Computed values

| crystal | symmetry | system | experiment | theory | remark | result |
|---|---|---|---|---|---|---|
| CVMo | P2/m | - | - | LDA | doubtful: it includes the strain energy of another functional's geometry | energy of mixing from CV2 and CMo2 in the P-3m1 structure -27.52 meV/atom |
| Cu2 La1 Sc1 | Fm-3m | - | - | PET-OMAD-S (machine-learned potential) | - | shear modulus (Hill average) 10.04 GPa; Young's modulus (Hill average) 28.77 GPa; elastic constant C11 88.01 GPa; elastic constant C12 63.32 GPa; elastic constant C44 8.74 GPa; Poisson's ratio (Hill average) 0.433 |
| MnTe (manganese(II) telluride) | Cmc2<sub>1</sub> | +2.4% axial strain along [100] at fixed cross-section | unstrained MnTe (P63/mmc): ordered moment 4.62 μB (single crystal, for Mn, 2 K, single-crystal neutron diffraction) | HSE06 | - | highest zone-centre vibration of the computed cell 183.6 cm⁻¹; largest spin moment on one atom 4.638 μB; energy relative to the unstrained cell 3.370 meV/atom; uniaxial stress, positive in tension 1.377 GPa |
| In4GaP2Sb3 | R3m | on the lattice of In4GaAs2Sb3 | - | PBEsol | - | lowest optical phonon at the zone centre (negative if imaginary) 27.83 cm⁻¹ |
| HfCoGe2 | P4/nmm | - | - | LDA | - | density of states within about 0.2 eV of the Fermi level 0.522 states/eV per atom |
| CdBeSSe | P-4m2 | - | - | r2SCAN | - | volume 20.9 Å³/atom |
| LiBaAlSb2 | I-4m2 | - | - | PET-OMat-S (machine-learned potential) | without LO-TO splitting | top optical phonon 328 cm-1 |
| YB2C2 | I4/mcm | - | YB2C2 (P4/mbm): Debye temperature 680 K (polycrystal, calorimetric, T^3 term of the heat capacity) | PET-OMAD-S (machine-learned potential) | - | elastic constant C44 80.30 GPa; Poisson's ratio (Hill average) 0.224; longitudinal speed of sound in a polycrystal 8.781 km/s; transverse speed of sound in a polycrystal 5.239 km/s; elastic Debye temperature 802.2 K |